First-principles data

Co3FeSc2 (space group R-3m) was studied in r2SCAN, where its unit-cell parameter a equals 4.969 angstrom, its length of lattice vector c equals 11.70 angstrom, its ρ equals 6.422 g/cm3 and its mean nearest-neighbour distance equals 2.552 angstrom. A15 SnV3 (-3.6% uniaxial strain along [111]) was studied in r2SCAN, where its unit-cell parameter a equals 4.931 angstrom, its ρ equals 7.535 g/cm3, its mean nearest-neighbour distance equals 2.541 angstrom, its shortest V nearest-neighbour distance equals 2.469 angstrom, its maximum first-shell bond length around vanadium equals 3.177 angstrom and its ⟨ε⊥⟩ equals 1.633 %. Experiment gives unstrained SnV3 (Pm-3n) a = 4.96 Å (X-ray diffraction). Within PBEsol, FeCo (space group Cmme) is found to have a unit-cell parameter a of 2.775 angstrom, a cell length b of 3.960 angstrom, a length of lattice vector c of 7.904 angstrom, a ρ of 8.778 g/cm3 and a mean nearest-neighbour distance of 2.406 angstrom. Experimentally, FeCo (wairauite, Pm-3m) has a density of 8.2 g/cm³. TaGaSrO5 (space group C2/c) (-1.5% uniaxial strain along [010]) was studied in HSE06, where its unit-cell parameter a equals 7.001 angstrom, its cell length b equals 9.105 angstrom, its length of lattice vector c equals 7.541 angstrom, its ρ equals 6.356 g/cm3, its mean nearest-neighbour distance equals 1.947 angstrom and its shortest Ga nearest-neighbour distance equals 1.839 angstrom. Within r2SCAN, CV2 (space group P-3m1) (+1% biaxial strain in the (11-20) plane) is found to have a unit-cell parameter a of 2.895 angstrom, a length of lattice vector c of 4.546 angstrom, a ρ of 5.776 g/cm3, a mean nearest-neighbour distance of 2.019 angstrom, a shortest C nearest-neighbour distance of 2.019 angstrom and a maximum first-shell bond length around carbon of 2.034 angstrom. In the lab, unstrained CV2 (Mo2C type, P-3m1) shows a = 2.9, c = 4.587 Å and a density of 5.75 g/cm³ (x-ray). Within r2SCAN, Ni2Co2RuSi10 (space group R3m) (-2.4% biaxial strain in the (0001) plane) is found to have a unit-cell parameter a of 3.684 angstrom, a length of lattice vector c of 48.65 angstrom, a ρ of 5.377 g/cm3, a mean nearest-neighbour distance of 2.277 angstrom, a shortest Ni nearest-neighbour distance of 2.267 angstrom and a maximum first-shell bond length around nickel of 2.401 angstrom. Within r2SCAN, Al2Ag5 (space group I4/mmm) (at 7.5 GPa) (remark: doubtful: the k-mesh, or the interpolation on it, may be too coarse) is found to have a unit-cell parameter a of 3.126 angstrom and a length of lattice vector c of 22.30 angstrom. Within r2SCAN, Li8AuCu (space group I41/a) is found to have a unit-cell parameter a of 8.799 angstrom, a length of lattice vector c of 8.249 angstrom, a ρ of 3.287 g/cm3, a mean nearest-neighbour distance of 2.717 angstrom, a shortest Au nearest-neighbour distance of 2.764 angstrom and a maximum first-shell bond length around gold of 2.811 angstrom. Within PBEsol, Ni2VGe (space group I4/mmm) is found to have a unit-cell parameter a of 3.701 angstrom, a length of lattice vector c of 6.870 angstrom, a ρ of 8.502 g/cm3 and a mean nearest-neighbour distance of 2.525 angstrom. Within HSE06+D3, Bi2OS2 (space group P4/nmm) (at 4 GPa) is found to have a unit-cell parameter a of 3.888 angstrom, a length of lattice vector c of 13.51 angstrom, a ρ of 8.096 g/cm3, a mean nearest-neighbour distance of 2.463 angstrom, a shortest S nearest-neighbour distance of 2.466 angstrom and a maximum first-shell bond length around sulfur of 2.765 angstrom. When Bi2OS2 (tetragonal layered, CeOBiS2 type, P4/nmm) at ambient pressure is measured, a = 3.961, c = 13.802 Å (300 K, synchrotron powder XRD). Au6LaSi2 (space group P4/mmm) (-1.6% biaxial strain in the (001) plane) was studied in r2SCAN, where its unit-cell parameter a equals 4.372 angstrom, its length of lattice vector c equals 8.777 angstrom, its ρ equals 13.63 g/cm3, its mean nearest-neighbour distance equals 2.662 angstrom, its shortest La nearest-neighbour distance equals 3.273 angstrom and its maximum first-shell bond length around lanthanum equals 3.313 angstrom. Co6Mn5Ge (space group Immm) (-1% uniaxial strain along [001]) was studied in PBEsol, where its unit-cell parameter a equals 3.977 angstrom, its cell length b equals 5.669 angstrom, its length of lattice vector c equals 11.84 angstrom, its ρ equals 8.723 g/cm3, its mean nearest-neighbour distance equals 2.420 angstrom and its shortest Co nearest-neighbour distance equals 2.415 angstrom. RbSc5Te8 (space group C2/m) (+1% uniaxial strain along [100]) was studied in r2SCAN, where its unit-cell parameter a equals 21.74 angstrom, its cell length b equals 4.179 angstrom, its length of lattice vector c equals 10.32 angstrom, its ρ equals 4.875 g/cm3, its mean nearest-neighbour distance equals 2.966 angstrom and its shortest Rb nearest-neighbour distance equals 3.900 angstrom. As measured, RbSc5Te8 (C2/m) has a = 21.306, b = 4.139, c = 10.22 Å (on the paper's own axes). Within r2SCAN, Ga4In3Sb3As4 (space group R3m) is found to have a unit-cell parameter a of 4.284 angstrom, a length of lattice vector c of 73.68 angstrom, a ρ of 5.481 g/cm3, a mean nearest-neighbour distance of 2.568 angstrom, a shortest In nearest-neighbour distance of 2.629 angstrom and a maximum first-shell bond length around indium of 2.844 angstrom. KLaSn2O6 (space group I-42m) (+1% biaxial strain in the (001) plane) was studied in r2SCAN, where its unit-cell parameter a equals 5.728 angstrom, its length of lattice vector c equals 8.203 angstrom, its ρ equals 6.310 g/cm3, its mean nearest-neighbour distance equals 2.171 angstrom, its shortest O nearest-neighbour distance equals 2.051 angstrom and its maximum first-shell bond length around oxygen equals 2.077 angstrom. NaHoO2 (space group R-3m) was studied in PBEsol, where its unit-cell parameter a equals 3.374 angstrom, its length of lattice vector c equals 16.48 angstrom, its ρ equals 6.745 g/cm3 and its mean nearest-neighbour distance equals 2.329 angstrom.